## HfSnPtSe<sub>6</sub> (space group R3)
vdW-DF3-opt2 results
calculated direct band gap: 0.913 eV

## RbLaIn<sub>2</sub>Cl<sub>6</sub> (space group R3), +1.6% biaxial strain in the (10-10) plane
PBEsol results
ΔE vs. the undeformed cell: 0.453 meV atom⁻¹
average in-plane normal stress (+ tensile, − compressive): 0.132 GPa

## AgCuAl<sub>2</sub>O<sub>4</sub> (space group P-6m2)
rMS-RPBEl results
cell volume per atom: 11 Å³/atom

## HfO2 (space group Pa-3)
PET-MAD-S 1.6 (machine-learned potential) results
max. Γ phonon freq. (computed cell): 698.9 cm⁻¹

## La<sub>2</sub>Ni<sub>2</sub>SiAs (space group P-6m2)
vdW-DF3-opt2 results
cell volume per atom: 20 Å³/atom

## ZrGeO4 (space group Cmmm), at 4 GPa
r2SCAN results
cell volume per atom: 11 Å³/atom
experiment: ZrGeO4 (I41/a) at ambient pressure: volume = 10.41 Å³/atom (diffraction)

## Ti<sub>3</sub>GeN<sub>4</sub>O<sub>2</sub> (space group P1)
HSE06 results
calculated electronic band gap: 3.6 eV

## montroydite (HgO), -2% biaxial strain in the (001) plane
rVV10 results
remark: without LO-TO splitting
highest optical phonon frequency at Γ: 526 cm⁻¹

## Ta<sub>3</sub>Ir (space group Pm-3n)
BEEF-vdW results
Voigt-Reuss-Hill Poisson ratio ν<sub>VRH</sub>: 0.278
isotropic aggregate V<sub>P</sub>: 4.824 km/s
transverse sound velocity v<sub>t</sub> of the polycrystalline aggregate: 2.674 km/s
Debye temperature Θ<sub>D</sub> from the average sound velocity: 342.9 K

## ZrSn2S6 (space group R-3), on the lattice of ZrSn2Se6
rVV10 results
remark: without LO-TO splitting
highest optical phonon frequency at Γ: 270 cm⁻¹

## Sc<sub>3</sub>InO<sub>4</sub>Cl<sub>2</sub>Br<sub>2</sub> (space group Fmm2)
HSE06+D3(BJ) results
remark: doubtful
direction-averaged hole mass m<sub>h</sub> (harmonic mean): 1.531 mₑ

## Sc<sub>3</sub>Ga (space group Pm-3m)
PBEsol results
lowest ω<sub>opt</sub>(Γ) (< 0 if imaginary): 148.2 cm⁻¹
electronic mean free path at T = 300 K: 1.871 nm

## ordered HgS<sub>0.5</sub>Te<sub>0.5</sub> (space group P-4m2)
HSE06 results
cell volume per atom: 31 Å³/atom

## Ti3Cu4Si2 (space group P-62m)
PBEsol results
remark: doubtful
resistivity ρ at 300 K: 76 uOhm cm

## K<sub>2</sub>PoI<sub>6</sub> (space group I4/m)
MVS results
direction-averaged hole mass m<sub>h</sub> (harmonic mean): 0.708 mₑ

## tetragonal YNbO<sub>4</sub> (space group I4<sub>1</sub>/a), +0.8% biaxial strain in the (001) plane
PBEsol results
ΔE vs. the undeformed cell: 1.618 meV atom⁻¹
average in-plane normal stress (+ tensile, − compressive): 2.629 GPa

## Ti6C (space group Cmmm)
PBEsol results
resistivity ρ at 300 K: 63 uOhm cm

## ScZn<sub>2</sub>SbO<sub>6</sub> (space group R3)
PBEsol results
formation energy from the elements: -2.0 eV/atom

## AgAlSe<sub>2</sub> (space group I-42d), on the lattice of AgAlS2
r2SCAN results
average nearest-neighbor distance: 2.351 Å
⟨d⟩ from the Se site to its 4 NNs: 2.405 Å

## Ba4SrAu2S7O (space group Cm), +3% biaxial strain in the (100) plane
HSE06 results
cell volume per atom: 27 Å³/atom

## HfMoTi<sub>2</sub>N<sub>4</sub> (space group Pmmm)
PBEsol results
calculated electronic band gap: 0.0 eV

## YFeSi (space group P4/nmm)
PBEsol results
remark: without LO-TO splitting
highest optical phonon frequency at Γ: 393 cm⁻¹

## Ti2MoCu (space group P4/mmm)
SevenNet-0 (machine-learned potential) results
K<sub>0</sub>: 130 GPa

## Mn<sub>2</sub>IrGe (space group P4/mmm)
PBEsol results
K<sub>0</sub>: 226 GPa

## Sc<sub>2</sub>ZrGaN (space group P4/mmm)
HSE06 results
remark: doubtful: it includes the strain energy of another functional's geometry
formation energy from the elements: -1.2 eV/atom

## CsCdCuSe<sub>2</sub> (space group Cmme)
HSE06 results
formation energy from the elements: -0.8 eV/atom

## V6Mo3MnCr2 (space group Cmmm), +1.2% uniaxial strain along [010]
PET-OMat-S (machine-learned potential) results
ΔE vs. the undeformed cell: 0.674 meV atom⁻¹
longitudinal stress in uniaxial tension (+) or compression (−): 1.365 GPa

## Tl2Ti2O7 (space group C2/m)
r2SCAN+D3(BJ)-ATM results
formation energy from the elements: -2.1 eV/atom

## ordered PbSe<sub>0.2</sub>Te<sub>0.8</sub> (space group C2/m), +1% biaxial strain in the (010) plane
HSE06 results
lattice parameter a: 15.26 Å
cell parameter along the b axis: 4.529 Å
c-axis lattice parameter: 11.28 Å
crystal density: 7.955 g/cm³
average nearest-neighbor distance: 3.199 Å
minimum distance from Se to its nearest neighbors: 3.134 Å

## YHfZn<sub>4</sub> (space group P4/mmm), on the lattice of YHfCu4
r2SCAN+SOC results
calculated electronic band gap: 0.0 eV

## Ba<sub>2</sub>Bi<sub>2</sub>O<sub>2</sub>S<sub>3</sub> (space group C2/m), -2.25% biaxial strain in the (100) plane, other dimensions held
r2SCAN results
average nearest-neighbor distance: 2.426 Å
minimum distance from O to its nearest neighbors: 2.063 Å
longest O–X distance (X = first-shell neighbor): 2.063 Å

## Mn2Co3Al (space group Cmmm)
PBEsol results
isotropic aggregate V<sub>P</sub>: 6.969 km/s
transverse sound velocity v<sub>t</sub> of the polycrystalline aggregate: 3.898 km/s
Debye temperature Θ<sub>D</sub> from the average sound velocity: 578.9 K